First-principles data

hexagonal NaCsSe in P6̄m2, no. 187 by HSE06 -> cell volume per atom 36 Å3/atom; vs expt.: NaCsSe (P4/nmm): volume 33.56 Å³/atom (diffraction)
tetragonal SnPd₃ in I4/mmm, no. 139, on the lattice of Ni3Sn by PBEsol -> room-temperature resistivity 2 μΩ-cm
rhombohedral TiMgSe₃ in R3̄, no. 148 by MS-PBEl -> hole conductivity effective mass (directional harmonic mean) 0.365 m0
trigonal PtPdSr₂O₆ in P312, no. 149 by SevenNet-0 (machine-learned potential) -> aggregate shear-wave velocity VS 2.229 km/s, Debye temperature from elastic constants 296.2 K